We ran DFT-r2SCAN on sodium strontium tantalum oxide (Na3Sr2TaO6) (Fddd) and found that its volume is 14.2 Å³ per atom. When SiAs2O7 (P21) is calculated with DFT-r2SCAN, the volume is 12.2 Å³ per atom. We ran DFT-r2SCAN on NaLiSr4Co16Al12Si4 (P4mm) and found that its volume is 15.9 Å³ per atom. When BiOS (I4/mmm) is calculated with r2SCAN+rVV10, the volume is 18.7 Å³ per atom. When Cs8PbSn3Te12 (C2) is calculated with HSE06+D3, the volume is 40.1 Å³ per atom. We ran HSE06+D3 on hafnium tin sulfide (HfSnS3) (P21/m) and found that its volume is 23.1 Å³ per atom. Measurements on HfSnS3 (Pnma) find a volume of 23.42 Å³/atom (diffraction). When AcSnGe (Cmmm) is calculated with DFT-r2SCAN, the volume is 30.0 Å³ per atom. We ran DFT-r2SCAN on La4Y2O9 (P21/c) and found that its volume is 16.0 Å³ per atom. We ran DFT-r2SCAN on ordered In0.2Al0.8N (I-4) and found that its volume is 11.3 Å³ per atom. When GaCo8Ca4KGe7 (I4mm) is calculated with r2SCAN+rVV10, the volume is 18.0 Å³ per atom. We ran DFT-r2SCAN on keatite SiO2 and found that its volume is 13.6 Å³ per atom. As measured, it has a volume of 13.22 Å³/atom (293 K, diffraction). We ran r2SCAN+rVV10 on In10MgSe10S6 (R3m) and found that its volume is 25.1 Å³ per atom. We ran r2SCAN+U on RhFe2BO6 (P21/c) and found that its volume is 9.7 Å³ per atom. When Sr2Pa3Hf5N10 (C2/m) (no spin) is calculated with DFT-r2SCAN, the volume is 13.5 Å³ per atom. We ran DFT-r2SCAN on barium iridium oxide (Ba3IrO6) (P21/c) and found that its volume is 16.1 Å³ per atom. We ran DFT-r2SCAN on PbHgCd4O10B2 (Pnma) and found that its volume is 12.9 Å³ per atom.